Al2 As1 Sb1 (#115) (lattice parameters set to Ga$_{2}$SbAs values) was studied in GGA-PBEsol, where its bulk elastic modulus equals 66 GPa. Ag2GeO3 (Cmc21) was studied in MACE-MPA-0 (machine-learned potential), where its bulk elastic modulus equals 60 GPa. In the lab, CdTe (F-43m) shows a bulk modulus of 42.4 GPa (zincblende). sphalerite-type CdTe was studied in Stillinger-Weber (force field), where its bulk elastic modulus equals 43 GPa. Within GGA-PBEsol, Ag1 Ga1 Hg2 Y4 (#166) is found to have a bulk elastic modulus of 74 GPa. Zr5C2N3 (I4/mmm) was studied in MACE-MPA-0 (machine-learned potential), where its bulk elastic modulus equals 256 GPa. Within r²SCAN, Ni7 Ru1 (#225) (remark: doubtful) is found to have a bulk elastic modulus of 220 GPa. B1 In1 N1 P1 (#160) was studied in PET-MAD-S 1.6 (machine-learned potential), where its bulk elastic modulus equals 136 GPa. Within EAM (force field), Co3 Fe1 Ni3 Pt1 (#99) is found to have a bulk elastic modulus of 179 GPa. Pd2GeSi (P21/m) was studied in PET-OMat-S (machine-learned potential), where its bulk elastic modulus equals 133 GPa. Cu1 In1 O1 (#13) was studied in MACE-MPA-0 (machine-learned potential) (remark: doubtful: it relaxed to a cell whose proportions differ from the given one's by over 8%), where its bulk elastic modulus equals 36 GPa. Nb2MoVO8 (Cmm2) was studied in PET-OMat-S (machine-learned potential) (remark: not the ground state; doubtful: it relaxed to a cell whose proportions differ from the given one's by over 8%), where its bulk elastic modulus equals 195 GPa. Pt1 Si1 Ti1 (#216) was studied in PET-OMat-S+D3(BJ) (machine-learned potential), where its bulk elastic modulus equals 171 GPa. Zn4SSe2Te (Pm) was studied in GGA-PBEsol, where its bulk elastic modulus equals 63 GPa. Al1 Ga1 In2 S6 (#187) was studied in GGA-PBEsol, where its bulk elastic modulus equals 83 GPa. Within MACE-MPA-0 (machine-learned potential), Pb3ZnS2Se2 (Cm) is found to have a bulk elastic modulus of 18 GPa. Within MACE-MPA-0 (machine-learned potential), Al1 In1 Pt3 Zn3 (#38) is found to have a bulk elastic modulus of 126 GPa. Within PET-OMAD-S (machine-learned potential), Mg1 Te6 Zn5 (#25) is found to have a bulk elastic modulus of 46 GPa. Al2 N1 P1 (#187) was studied in rVV10, where its bulk elastic modulus equals 61 GPa. Within SevenNet-l3i5 (machine-learned potential), Ba2 Hf1 Mn1 O6 (#123) (remark: not the ground state) is found to have a bulk elastic modulus of 150 GPa. In the lab, unstrained Ge1 S1 (alpha-SnS type, Pnma) shows a bulk modulus of 40.7 GPa. Ge1 S1 (#225) (lattice parameters set to GeSe values) was studied in GGA-PBEsol, where its bulk elastic modulus equals 43 GPa. Within GGA-PBE, Mg1 Zr3 (#221) is found to have a bulk elastic modulus of 80 GPa. HfTe2 (P-3m1) was studied in rev-vdW-DF2, where its bulk elastic modulus equals 28 GPa. In the lab, TiN (Fm-3m) shows a bulk modulus of 282 GPa (powder, radial X-ray diffraction in a diamond-anvil cell at 54.7 degrees). δ-TiN was studied in GGA-PBE, where its bulk elastic modulus equals 279 GPa. Cd2 Ni1 Se4 Zn1 (#6) was studied in MACE-MPA-0 (machine-learned potential), where its bulk elastic modulus equals 47 GPa.